{"compound": "tetragonal Al3Mn4Si", "space_group": "No. 123", "method": "DFT-PBEsol", "remark": "without LO-TO splitting", "top optical phonon [cm⁻¹]": 361}
{"compound": "TaMo7", "space_group": "Cmmm", "method": "EAM (force field)", "shear modulus (Hill average) [GPa]": 116.5, "Young's modulus (Hill average) [GPa]": 303.8, "Poisson's ratio (Hill average)": 0.304, "longitudinal speed of sound in a polycrystal [km/s]": 6.086, "transverse speed of sound in a polycrystal [km/s]": 3.231, "elastic Debye temperature [K]": 427.9}
{"compound": "monoclinic Ru5Si", "space_group": "No. 10", "method": "DFT-HSE06", "calculated band gap [eV]": 0.00}
{"compound": "rhombohedral FrLuSe2", "space_group": "No. 166", "method": "DFT-HSE06", "calculated smallest direct gap [eV]": 2.855}
{"compound": "β-TaNO", "space_group": "P21/c", "system": "+0.8% biaxial strain in the (010) plane", "lab value": "unstrained TaNO (P21/c): highest zone-centre phonon = 835 cm⁻¹ (powder, Raman at ambient conditions)", "method": "DFT-r2SCAN", "remark": "without LO-TO splitting", "top optical phonon [cm⁻¹]": 841}
{"compound": "hexagonal boron phosphide", "space_group": "No. 187", "system": "-3% uniaxial strain along [1-100]", "lab value": "unstrained BP (F-43m): band gap = 2.0 eV (298 K)", "method": "GFN1-xTB (tight binding)", "calculated band gap [eV]": 0.71}
{"compound": "D0a Cu3Ti", "system": "-1.5% uniaxial strain along [100], other dimensions held", "method": "DFT-r2SCAN", "lowest optical phonon at the zone centre (negative if imaginary) [cm⁻¹]": 119.8}
{"compound": "ZrGe", "space_group": "P63/mmc", "method": "MACE-MPA-0 (machine-learned potential)", "remark": "doubtful: it relaxed to a cell whose proportions differ from the given one's by over 8%", "volume [Å³ per atom]": 20.5}